DFT results

mBJ predicts that gallium aluminum nitride (GaAl2N3) [Cmc2_1] has a computed Eg (direct) of 4.561 eV. When GaAl2N3 (alloy, P63mc) is measured, the band gap is 4.87 eV (film, optical transmittance and reflectance).
DFT (PBEsol) gives GeSi2N4 [Pm] a computed Eg (direct) of 3.610 eV.